{"formula": "Mo-Cr compound Mo3Cr2", "sg": "P4/mmm, #123", "case": "-1.2% uniaxial strain along [001]", "xc": "DFT (PBEsol)", "near-Fermi-level density of states (DOS, window half-width ≈ 0.2 eV) [states/eV per atom]": 0.636, "strain energy [meV/atom]": 2.479, "σ_uniaxial (tensile > 0) [GPa]": -4.763}
{"formula": "GaAl3SbAs3", "sg": "P3m1, #156", "case": "+2.4% biaxial strain in the (0001) plane", "xc": "r2SCAN meta-GGA", "strain energy [meV/atom]": 13.06, "mean in-plane stress σ∥ (positive = tensile) [GPa]": 3.438}
{"formula": "La4BiAs2Te", "sg": "P2/m, #10", "xc": "r2SCAN meta-GGA", "unit-cell parameter a [Å]": 7.770, "b lattice parameter [Å]": 4.489, "c-axis length [Å]": 7.877, "ρ_calc [g/cc]": 6.668, "average nearest-neighbour interatomic distance [Å]": 3.139}
{"formula": "Mn-Co-Ga compound MnCo3Ga2", "sg": "P-3m1, #164", "xc": "r2SCAN meta-GGA", "calculated band-gap energy [eV]": 0.0}
{"formula": "Au3AgIn3Sb2 (gold silver indium antimonide)", "sg": "I-4m2, #119", "xc": "r2SCAN meta-GGA", "volume per atom [Å³ per atom]": 24}
{"formula": "B1 ZnO", "case": "-1.5% uniaxial strain along [001]", "xc": "HSE06 hybrid DFT", "calculated lowest direct bandgap [eV]": 3.914, "strain energy [meV/atom]": 1.013, "σ_uniaxial (tensile > 0) [GPa]": -2.259, "measured": "unstrained ZnO (wurtzite, P63mc): band gap = 3.37 eV (bulk)"}
{"formula": "Mg-La-Ni-In compound MgLa2NiIn", "sg": "P4/mmm, #123", "xc": "HSE12s", "near-Fermi-level density of states (DOS, window half-width ≈ 0.2 eV) [states/eV per atom]": 0.635}
{"formula": "cubic Laves phase PuPt2", "xc": "WC", "spin polarization near the Fermi level [%]": 85.69, "maximum spin magnetic moment on a single atom [μ_B]": 4.916}
{"formula": "YZnAl", "sg": "P63/mmc", "case": "-3.6% biaxial strain in the (0001) plane", "xc": "MS2", "remark": "doubtful: the average over energy may be far from the value at the Fermi level itself, and can even change the other way", "near-Fermi-level density of states (DOS, window half-width ≈ 0.2 eV) [states/eV per atom]": 0.578}
{"formula": "InGaAl2N4 (indium gallium aluminum nitride)", "sg": "C2/m, #12", "xc": "DFT (PBEsol)", "volume per atom [Å³ per atom]": 10}
{"formula": "BiTe (bismuth telluride)", "sg": "P6_3/mmc, #194", "xc": "SCAN", "calculated band-gap energy [eV]": 0.0}
{"formula": "Sr-Ni-Ag compound Sr2NiAg", "sg": "P6_3/mmc, #194", "case": "on the lattice of Sr2NiCu", "xc": "r2SCAN meta-GGA", "near-Fermi-level density of states (DOS, window half-width ≈ 0.2 eV) [states/eV per atom]": 0.758, "VRH shear modulus G [GPa]": 9.60, "Hill-averaged Young's modulus [GPa]": 26.62, "second-order elastic constant C11 [GPa]": 75.84, "second-order elastic constant C12 [GPa]": 51.68, "second-order elastic constant C13 [GPa]": 18.68}
{"formula": "C4H3BrN2", "sg": "P2_1/c, #14", "case": "at 6 GPa", "xc": "rVV10", "remark": "without LO-TO splitting", "highest optical phonon frequency at Γ [cm-1]": 3148}
{"formula": "Ru-Ni-Cu compound Ru5NiCu4", "sg": "P3m1, #156", "xc": "SevenNet-0 (machine-learned potential)", "VRH shear modulus G [GPa]": 27.27, "Hill-averaged Young's modulus [GPa]": 77.89, "second-order elastic constant C11 [GPa]": 205.2, "second-order elastic constant C12 [GPa]": 176.2, "second-order elastic constant C13 [GPa]": 143.1, "second-order elastic constant C33 [GPa]": 295.2}
{"formula": "UAsTe", "sg": "I4/mmm, #139", "xc": "HSE06 hybrid DFT", "net magnetization [μB/atom]": 0.8, "measured": "saturation moment per atom = 0.43 μB (magnetization)"}
{"formula": "Al2B2PAs3", "sg": "Cm", "xc": "HSE06 hybrid DFT", "calculated band-gap energy [eV]": 1.2}
{"formula": "Ag3CrF7", "sg": "Cm", "case": "on the lattice of Ag3TiF7", "xc": "DFT (PBEsol)", "average nearest-neighbour interatomic distance [Å]": 1.966, "mean bond length between the Cr site and its 6 nearest neighbours [Å]": 1.846}
{"formula": "PtPdGe2 (platinum palladium germanide)", "sg": "Pmn2_1, #31", "case": "-0.75% biaxial strain in the (001) plane", "xc": "r2SCAN meta-GGA", "volume per atom [Å³ per atom]": 16}
{"formula": "ordered Hf0.5Ti0.5O2", "sg": "Pm, #6", "case": "on the lattice of HfZrO4", "xc": "DFT (PBEsol)", "remark": "doubtful", "electron effective mass [m₀]": 1.97}
{"formula": "Co-Ag-Cu compound Co3Ag4Cu", "sg": "P2/m, #10", "case": "+1% biaxial strain in the (001) plane", "xc": "DFT (PBEsol)", "near-Fermi-level density of states (DOS, window half-width ≈ 0.2 eV) [states/eV per atom]": 0.928, "spin polarization near the Fermi level [%]": -64.10, "maximum spin magnetic moment on a single atom [μ_B]": 1.772, "strain energy [meV/atom]": 2.200, "mean in-plane stress σ∥ (positive = tensile) [GPa]": 2.492}
{"formula": "Cu-Co-Al compound Cu4CoAl5", "sg": "P4/mmm, #123", "xc": "PBEsol+DMFT", "largest long-lived d-shell local moment in the paramagnetic state [μ_B]": 0.292, "max. d-shell μ_inst [μ_B]": 1.321, "quasiparticle mass enhancement factor m*/mb": 1.264}
{"formula": "Mn-Ni compound Mn3Ni5", "sg": "Cmmm, #65", "xc": "PET-OMat-S (machine-learned potential)", "min. optical phonon freq. at Γ (imag. as negative) [cm-1]": 127.8}
{"formula": "Zr2TiPtSe8 (zirconium titanium platinum selenide)", "sg": "P2/m, #10", "xc": "r2SCAN+D3(BJ)", "shortest Zr nearest-neighbour distance [Å]": 2.647, "maximum distance from Zr to its first-shell neighbors [Å]": 2.695}
{"formula": "Ba-Ag-In-Al compound Ba2AgIn4Al3", "sg": "P-4m2, #115", "xc": "PET-OMat-S (machine-learned potential)", "min. optical phonon freq. at Γ (imag. as negative) [cm-1]": 18.78}
{"formula": "AgCd2AlTe4 (silver cadmium aluminum telluride)", "sg": "I-42m, #121", "xc": "MACE-MPA-0+D3(BJ) (machine-learned potential)", "K0 [GPa]": 42}
{"formula": "Ti6In2O", "sg": "Fm-3m", "xc": "DFT (PBEsol)", "volume per atom [Å³ per atom]": 16}
{"formula": "Hf-Pd compound Hf3Pd5", "sg": "P4/mmm, #123", "xc": "HSE06 hybrid DFT", "calculated band-gap energy [eV]": 0.0}
{"formula": "Rh-Al compound Rh3Al4", "sg": "R-3m, #166", "xc": "vdW-DF-C09", "calculated band-gap energy [eV]": 0.0}
{"formula": "In3Al2P2N2As", "sg": "Pm, #6", "xc": "r2SCAN meta-GGA", "volume per atom [Å³ per atom]": 19}
{"formula": "β-V2O5", "sg": "P21/m", "case": "+1% uniaxial strain along [010]", "xc": "r2SCAN+D3(BJ)", "unit-cell parameter a [Å]": 6.241, "b lattice parameter [Å]": 3.584, "c-axis length [Å]": 6.992, "ρ_calc [g/cc]": 3.863, "average nearest-neighbour interatomic distance [Å]": 1.702, "shortest O nearest-neighbour distance [Å]": 1.575, "measured": "V2O5 (P21/m): a = 7.102, b = 3.567, c = 6.274 Å (powder X-ray diffraction, on the paper's own axes); unstrained V2O5 (shcherbinaite, Pmmn): density = 3.36 g/cm³ (synthetic)"}
{"formula": "SiO2", "sg": "P6_322, #182", "case": "-2.4% uniaxial strain along [11-20], other dimensions held", "xc": "HSE06 hybrid DFT", "calculated band-gap energy [eV]": 7.4, "measured": "unstrained SiO2 (phase not stated): band gap = 9.0 eV (indirect)"}
{"formula": "Cd3GeS3Te", "sg": "Amm2", "xc": "DFT-LDA", "calculated band-gap energy [eV]": 0.7}